Task: estimate the GGA-PBE result for LiCu2Ge (lithium copper germanide) [Fm-3m].
Answer: net moment 0.00 μB/atom

Task: estimate the PBEsol+DMFT at 600 K, paramagnetic result for Sr2MnWO6 (strontium manganese tungsten oxide) [P21/c].
Answer: largest instantaneous local moment along one axis by DMFT 4.81 μB, paramagnet's largest lasting local moment along one axis by DMFT 4.8 μB and gap of the paramagnet by DMFT 2.5 eV

Q: What does r2SCAN+rVV10 give for CoVO3 (cobalt vanadium oxide) [Pnma]?
A: The volume is 10.1 Å³/atom.

Q: What does GGA-PBE give for K2CrSe2 [Immm]?
A: The energy of formation is -0.82 eV/atom.

Task: estimate the r2SCAN+U result for NiOsF6 (nickel osmium fluoride) [R-3].
Answer: largest atomic moment 1.73 μB and magnetisation 0.00 T

Task: estimate the HSE06 hybrid DFT result for TlSc2F7 (thallium scandium fluoride) [I4/mmm].
Answer: calculated least direct gap 6.02 eV

Q: What does r2SCAN meta-GGA give for Rh3AgZn4 intermetallic [P4/mmm]?
A: The density is 10.25 g/cm³, the cohesive energy is 3.53 eV/atom and the states at Fermi level is 0.244 per eV per atom.

Task: estimate the PET-MAD scaled to r2SCAN, in a cluster expansion on structures that the potential relaxed and DFT didn't result for Na2MgSi (sodium magnesium silicide) [P63/mmc] (pair: Mg Na) (remark: or higher).
Answer: temperature of full disorder by a learned potential's cluster expansion, scaled to DFT 4000 K

Q: What does r2SCAN meta-GGA give for BaTlSn intermetallic [P63/mmc]?
A: The energy of formation is -0.61 eV/atom.

Q: What does GGA-PBE give for Cs2KAgF6 double perovskite?
A: The net moment is 0.00 μB/atom.

Q: What does GGA-PBEsol give for Cs2ZrF6 [P-3m1]?
A: The volume is 19.4 Å³/atom.
In the lab, it shows a volume of 19.81 Å³/atom (diffraction).

Q: What does G0W0 with the Wannier-Mott model (from r2SCAN) give for KLi2P (potassium lithium phosphide) [Fm-3m] (remark: with the Wannier-Mott model standing in for that equation, estimated for the indirect exciton, with the direct one at 3.51 eV)?
A: The calculated optical gap by G0W0 and the Bethe-Salpeter equation is 3.39 eV.

Task: estimate the HSE06 hybrid DFT result for trirutile lithium hexafluorotitanate.
Answer: calculated least direct gap 6.90 eV, density 3.00 g/cm³ and energy above competing phases -33 meV/atom

Task: estimate the r2SCAN+U fit to orders, Monte Carlo result for Ac2NiMnO6 (actinium nickel manganese oxide) [R-3] (transition: Curie).
Answer: Curie temperature by the fit to orders 332 K

Q: What does r2SCAN+rVV10 give for CaNi2GaO6 (calcium nickel gallium oxide) [C2/m] (remark: the magnetic order is undecided)?
A: The net moment is 0.10 μB/atom.

Task: estimate the r2SCAN+rVV10 result for Ba2Co2As2Cl [I4/mmm].
Answer: energy of formation -1.15 eV/atom